Simulation summary

1. samarium iridium zinc antimonide Sm16IrZn7Sb32 (space group No. 121): r²SCAN+rVV10 (remark: 4f moments left out) net magnetization 0.0 μB per atom
2. iron scandium oxide FeSc3O6 (space group No. 148): r2SCAN meta-GGA (remark: the magnetic order is undecided) net magnetization 0.0 μB per atom
3. intermetallic Fe3Sn (space group No. 194): DFT (PBEsol) net magnetization 1.6 μB per atom [measured: saturation moment per atom 1.7 μB (single crystal, 2 K, SQUID magnetometry)]
4. magnesium cobalt palladium antimonide Mg8CoPd40Sb7 (space group No. 139): r2SCAN meta-GGA (remark: the magnetic order is undecided) net magnetization 0.1 μB per atom
5. CuAu-ordered CuInS2: r²SCAN+rVV10 net magnetization 0.0 μB per atom
6. intermetallic SrLa23Al72 (space group No. 187): r2SCAN meta-GGA net magnetization 0.0 μB per atom
7. NaCrF4 (space group P21/c): r²SCAN+U net magnetization 0.0 μB per atom
8. wurtz-stannite Cu2CdSiS4: r2SCAN meta-GGA net magnetization 0.0 μB per atom
9. intermetallic Th4Pd15Zn (space group No. 123): r2SCAN meta-GGA net magnetization 0.0 μB per atom
10. rubidium tantalum oxide Rb2Ta15O32 (space group No. 148): r2SCAN meta-GGA net magnetization 0.0 μB per atom
11. potassium lanthanum molybdenum oxide KLaMo2O8 (space group No. 12): r²SCAN+rVV10 net magnetization 0.0 μB per atom
12. Nb3Ni3C (space group Fd-3m): r2SCAN meta-GGA net magnetization 0.2 μB per atom
13. CaMg3O4 (space group Pm-3m): r²SCAN+rVV10 net magnetization 0.0 μB per atom
14. nickel palladium phosphide NiPdP (space group No. 189): r2SCAN meta-GGA net magnetization 0.0 μB per atom
15. Sb5Se5S2 (space group No. 12): r2SCAN meta-GGA net magnetization 0.0 μB per atom
16. Fe7Al12 (space group P-1): DFT (PBEsol) net magnetization 0.0 μB per atom
17. La16FePd31B32C16 (space group No. 121): DFT (PBEsol) net magnetization 0.0 μB per atom
18. molybdenum cobalt boride MoCo2B4 (space group No. 71): r2SCAN meta-GGA net magnetization 0.0 μB per atom
19. Ti5Te4 (space group I4/m): r2SCAN meta-GGA net magnetization 0.0 μB per atom
20. titanium telluride Ti7Te (space group No. 225): r2SCAN meta-GGA (remark: the magnetic order is undecided) net magnetization 0.0 μB per atom
21. alpha-AgGaO2 (space group R-3m): HSE06 hybrid DFT net magnetization 0.0 μB per atom
22. Ir3Si2 (space group P-3m1): r2SCAN meta-GGA net magnetization 0.0 μB per atom
23. Rb5V3O10 (space group P41212): r²SCAN+U net magnetization 0.0 μB per atom
24. yttrium tungsten nitride YWN2 (space group No. 12): r2SCAN meta-GGA net magnetization 0.0 μB per atom